DFT results

Crystal & Space group & System & Theory & Remark & Result & experimental value \\
\hline
PdSO3 & P21/m & - & r²SCAN+rVV10 & - & E_exf 15.6 meV/Å^2; E_exfoliation 43 meV/atom; monolayer IP 6.39 eV; monolayer electron affinity 4.74 eV & - \\
MgO & - & interstitial phosphorus diffusion, -1 charge state & CCSD(T) embedded in RPA+ & this method missed its lab check & E_mig for diffusion in three dimensions 1.27 eV & - \\
Al4BaO7 & Pmn21 & neutral Va_{Ba} center, Ba-rich & r2SCAN meta-GGA & - & formation energy 11.3 eV & - \\
(0001)-oriented AlZnLa3S7 surface & P63 & top layer S (out of 4 S), then 3 La, from the bulk band edges & HSE06 hybrid DFT & - & ionisation energy 5.6 eV & - \\
(010)-oriented InHoBa2Se5 surface & Cmc21 & top layer Se, then InSe, from the bulk band edges & HSE06 hybrid DFT & 4f levels left out & ionisation energy 6.3 eV & - \\
wurtzite ZnO & P63mc & Na on Zn's site next to interstitial Zn & HSE06 hybrid DFT & Na_Zn–Zn_i(+1) has rearranged away from the named sites; shallow levels aren't counted & sole stable charge state q 1 e & - \\
(111)-oriented B2 ZnY surface & Pm-3m & top layer Zn, then Y and, on the other side, top layer Y, then Zn & r2SCAN meta-GGA & - & γ_avg 1.31 J/m^2; mean surface stress (fxx + fyy)/2 (tension positive) 1.0 N/m & - \\
AlYF6 & Fm-3m & O_{F} center & r²SCAN with HSE06 band edges & - & no. of unpaired e⁻ (charge +1) 2; no. of unpaired e⁻ (charge 0) 1; no. of unpaired e⁻ (charge -1) 0.00 & - \\
(112)-oriented orthorhombic VCrO4 surface & - & top layer a half-occupied layer of O, then a half-occupied layer of O and O & r²SCAN+U & - & filled surface-state position with respect to the VB maximum 0.92 eV; energy separation of unfilled surface states below the conduction-band bottom 0.72 eV; mean in-plane tensile surface stress 0.2 N/m & - \\
C2H3KS3 & P21/c & (100) surface, ending in H over 2 H, C and 2 S, from the bulk band edges & HSE06 hybrid DFT & - & ionisation energy 5.4 eV & - \\
In4HgP4S & R3m & Va_{In} center, 3a site at (0, 0, 0.6) & r²SCAN+rVV10 with HSE06 band edges & - & (2-/3-) thermodynamic transition level above the valence band edge 0.94 eV; (2-/3-) thermodynamic transition level below the conduction band edge 0.23 eV & - \\
Ti2CrRh & P4/mmm & (100) surface, ending in CrRh over 2 Ti & r2SCAN meta-GGA & - & E_vac − EF 4.0 eV & - \\
alpha-quartz SiO2 & P3221 & nearest-neighbor C_{O}–S_{O} pair & r2SCAN meta-GGA & C_O–S_O(+3) may not be converged; the host may rearrange around C_O–S_O(+2) & (3+/2+) thermodynamic transition level above the valence band edge -0.60 eV & - \\
(110)-oriented VNaSi2O6 pyroxene surface & - & top layer O, then VO, from the bulk band edges & HSE06 hybrid DFT & - & ionisation energy 6.6 eV & - \\
BaV4O9 & P2/c & neutral V vacancy, site 4g at 0.43 0.25 0.05, V-rich & r²SCAN+U & - & formation energy 4.6 eV & - \\
Nb2NiBa3O9 & P-3m1 & - & r²SCAN+U & - & magnetization M 0.0 μ_B/atom & saturation moment per atom 0.1467 μB (polycrystal, in a saturating field, 1.4 K, high-field DC magnetization) \\